Calculations on NiMg3Y10 (No. 194) with r2SCAN meta-GGA yield a mean net atomic charge of Y from Bader analysis of 0.75 e and a mean net atomic charge of Ni from Bader analysis of -2.93 e.
With r2SCAN+rVV10, we obtain for Bi2O6C4 (No. 12) a shear modulus G of 19.9 GPa, an elastic modulus of 52.4 GPa, a Poisson's ratio ν of 0.32, a calculated density of 5.74 g/cc, a bulk modulus of 36.5 GPa and a universal anisotropy factor AU of 15.
With r2SCAN meta-GGA, we obtain for AgZr5 (No. 123) an interband contribution to ε2 at 0.5 eV of 96, an interband contribution to ε2 at 0.75 eV of 59, an interband contribution to ε2 at 1 eV of 47, an interband contribution to ε2 at 1.25 eV of 35, an interband contribution to ε2 at 1.5 eV of 30 and an interband contribution to ε2 at 2 eV of 21.
With r2SCAN meta-GGA, we obtain for InZnPdY (No. 216) a mean Y Bader volume of 15.0 Å3, a mean Pd Bader volume of 22.9 Å3, a mean Zn Bader volume of 18.3 Å3 and a mean In Bader volume of 21.3 Å3.
Calculations on AgPtHf4 (No. 123) with r2SCAN meta-GGA yield a cell volume per atom of 19.9 Å3/atom.
Measurements on TaLuO4 (P2/c) find an electronic permittivity of 4.18 (M'-type fergusonite, P2/a, ceramic, 300 K, infrared reflectivity fit). Calculations on M'-TaLuO4 with r2SCAN shifted to the HSE06 gap yield a static index of refraction (electronic only) of 2.06, an optical dielectric constant of 4.26, a refractive index n (λ = 589 nm) of 2.10, a long-wavelength Δn of 0.100, a birefringence Δn at 589 nm of 0.108 and an Abbe number of 44.
With r2SCAN+U, we obtain for MgCoCm2O6 (No. 14) a density of states effective mass for electrons of 7.7 m0, a Nc at 300 K of 5.4e+20 cm^-3, a ΔE to next CB (same spin) of 0.18 eV, a mh of 7.8 m0, a mh* (DOS) of 9.4 m0 and an effective valence band density of states (300 K) of 7.3e+20 cm^-3.
Calculations on C10H8F6N8O (No. 9) with r2SCAN+rVV10 yield a mean net atomic charge of C from Bader analysis of 1.12 e, a mean net atomic charge of H from Bader analysis of 0.30 e, a mean net atomic charge of O from Bader analysis of -1.24 e, a mean net atomic charge of N from Bader analysis of -1.05 e and a mean net atomic charge of F from Bader analysis of -0.67 e.